## Co-Ni compound CoNi3 in I4/mmm
EAM (force field) results
volume: 11 Å³/atom

## C5FeSe5 in C2/c, +2% biaxial strain in the (100) plane
r2SCAN+rVV10 results
volume: 25 Å³/atom

## Cu3AgCd2Si2S8 in C2
BLYP results
volume: 22 Å³/atom

## TlICl6 in R-3m
WC results
volume: 31 Å³/atom

## C2N2Se in Cmce, pressurized to 2 GPa
HSE06+D3(BJ) results
volume: 18 Å³/atom
experiment: C2N2Se (Pbca) at ambient pressure: volume = 20.38 Å³/atom (diffraction)

## titanium niobium vanadium silicide (Ti2NbVSi4) in Pmmm, -1.5% (010) biaxial strain
PBEsol results
volume: 14 Å³/atom

## K2PdBr3Cl in Amm2
HSE06 results
volume: 34 Å³/atom

## iron silicide (Fe5Si) in P-62m
MACE-MPA-0 (machine-learned potential) results
volume: 11 Å³/atom

## TiSiO4 in I4_1/a, +1.5% uniaxial strain parallel to [110]
r2SCAN results
volume: 9 Å³/atom

## zinc-blende BN
revTPSS results
volume: 6 Å³/atom
experiment: volume = 5.91 Å³/atom (diffraction)

## HfZrIr2Co2Tl2 in P-4m2
MACE-MPA-0 (machine-learned potential) results
volume: 17 Å³/atom

## RbKNaCuF6 in F-43m
SevenNet-0 (machine-learned potential) results
volume: 15 Å³/atom